Crystal & Symmetry & System & Functional & Remark & Computed minimum direct band gap [eV] & expt. \\
\hline
PtSnSSe3 & Pm & isolated sheet, 2-layer-thick film & r2SCAN+rVV10 & - & 1.205 & - \\
Mg2Sn2As3 & R3m & (11-20) surface, 8.1 Å film & DFT-PBEsol & - & 0.674 & - \\
strontium phosphide Sr3P4 & Fdd2 & (010)-oriented surface, 12.9 Å slab & GLLB-SC & - & 1.991 & - \\
o-hafnium dioxide(100) slab & Pca21 & 7.8 Å slab & HSEsol & doubtful: the cells may differ in a second way, such as a distortion that only some of them made, so their differences needn't come from the stated change & 5.560 & bulk HfO2 (phase not stated): smallest direct gap 5.9 eV \\
ordered Hf0.5Zr0.5O2(001) slab & P21 & 10.5 Å slab & DFT-PBE & - & 2.375 & - \\
B8 magnesium telluride & - & - & DFT-PBE & - & 1.782 & MgTe (F-43m): band gap 3.5 eV (quoted in the Experimental column of Table 1) \\
AlIn2P2Sb(010) slab & Imm2 & 10.7 Å slab & DFT-PBE & - & 0.545 & - \\
Cs2Se3 & Cmc21 & - & PW91 & - & 0.849 & - \\
Si2CGe & P3m1 & (11-20) surface, 6.9 Å film & DFT-PBE & doubtful: the gap is so narrow that the bands may be crossed or inverted & 0.445 & - \\
AlSb & F-43m & (110) surface, 13.2 Å film & hybrid DFT (HSE06) & - & 1.900 & bulk AlSb (zincblende, F-43m): smallest direct gap 2.3 eV (0 K, at zone centre) \\
Zn3S2Se(100) slab & Imm2 & 3.8 Å slab & DFT-PBEsol & - & 3.304 & - \\
Al3PSb2 & Imm2 & - & HSE06@PBE & - & 1.500 & - \\
O3-NaCoO2 & R-3m & (11-20) surface, 8.7 Å film & hybrid DFT (HSE06) & - & 2.615 & - \\
ordered Cd0.5Zn0.5S & - & (11-20)-oriented film, approximately 8 Å thick, indexed in the unit cell of the ordered structure & PBE+D3(BJ) & - & 2.412 & - \\
GaInNAs(11-20) slab & R3m & 7.4 Å slab & PW91 & doubtful: the cell's symmetry or starting geometry may have kept it from a lower structure & 0.459 & - \\
GaAl2Sb3 & Imm2 & - & HSE06@PBE & - & 1.532 & - \\
3R-molybdenum(IV) selenide & - & isolated sheet, 1L & rVV10 & - & 1.397 & bulk MoSe2 (P63/mmc): smallest direct gap 1.47 eV (single crystal, optical absorption) \\
cubic scandium(III) nitride(001) slab & - & 9.0 Å slab & DFT-PBEsol & doubtful: the gap is so narrow that the bands may be crossed or inverted & 0.031 & bulk ScN (rock-salt, Fm-3m): smallest direct gap 2.1 eV \\
SnSi2Ge3 & Imm2 & (010) surface, 6.1 Å film, hydrogen-capped & PBE0@PBE & - & 2.432 & - \\
Ga2NAs & - & (11-20)-oriented film, ~7 Å thick, indexed on the ordered crystal's axes, outermost As replaced by Sb & hybrid DFT (HSE06) & - & 1.209 & - \\
indium gallium aluminum arsenide InGaAlAs3 & Imm2 & - & PBE0@PBE & - & 1.615 & - \\
zinc-blende InSb & F-43m & (110) surface, 7.0 Å film & DFT-PBE & - & 0.776 & bulk InSb (sphalerite, F-43m): band gap 0.18 eV (at Γ) \\
indium(II) selenide (InSe) & R3m & isolated sheet, 1L & r2SCAN+D4 & - & 2.166 & bulk InSe (rhombohedral, R3m): smallest direct gap 1.35 eV \\
ordered PtS0.25Se1.75 & Pm & isolated sheet, 2-layer-thick film & DFT (r2SCAN) & - & 0.543 & - \\
SnSb2Te4 & R-3m & - & rev-vdW-DF2 & doubtful: the gap is so narrow that the bands may be crossed or inverted & 0.062 & - \\
chalcopyrite BeSiN2 & I-42d & (110) surface, 5.8 Å film & hybrid DFT (HSE06) & - & 4.405 & - \\
gallium aluminum phosphide Ga2AlP3 & - & (010)-oriented film, ~12 Å thick ({110} of the parent cubic lattice) & HSE06@PBE & - & 2.471 & - \\
GeSb2SeTe3 & R3m & isolated sheet, 1L & hybrid DFT (HSE06) & - & 1.143 & - \\
indium gallium phosphide In2GaP3 & Imm2 & (010)-oriented surface, 6.1 Å slab & HSE06@PBE & - & 1.628 & - \\
Li3PS2Se2(110) slab & Fmm2 & 5.8 Å slab & DFT-PBE & - & 2.279 & - \\
ordered KSnAs0.5Sb0.5(11-20) slab & P3m1 & 8.7 Å slab & PBE0@PBE & - & 1.733 & - \\
ZB indium monophosphide(110) slab & - & 10.5 Å slab & HSE06@PBE & - & 1.622 & bulk InP (sphalerite, F-43m): band gap 1.35 eV (at Γ) \\